Sr₂Cu₂Br (P-6m2) by r2SCAN meta-GGA → computed band gap 0.00 eV
Hg₃SbS₄Cl (R3m) by DD-RSH-CAM with spin-orbit coupling → computed band gap 2.97 eV
Hg₂Cd (I4/mmm) by r2SCAN+rVV10 → computed band gap 0.00 eV
Ca₁₁Si₄O₁₈S (I4/mmm) by r2SCAN meta-GGA → computed band gap 4.18 eV
NdPaO₄ (I4₁/amd) by HSE06 hybrid DFT (remark: 4f levels left out) → computed band gap 4.40 eV
Ru₃Sn₇ (Im-3m) by r2SCAN meta-GGA → computed band gap 0.00 eV; vs experiment: band gap = 0 eV (metallic, no gap)
LiRaCl₃ (I4/mcm) by r2SCAN meta-GGA → computed band gap 5.31 eV
Tl₃PO₄ (P6₃) by DD-RSH-CAM with spin-orbit coupling → computed band gap 3.66 eV
NbO₂I (P4mm) by HSE06 hybrid DFT → computed band gap 1.87 eV
SnGeCl₂F₂ (P2₁) by r2SCAN+rVV10 → computed band gap 3.83 eV
Cs₂LiTlF₆ (R-3m) by HSE06 hybrid DFT → computed band gap 5.46 eV
MgZnSe₂ (P-4m2) by r2SCAN+rVV10 → computed band gap 2.43 eV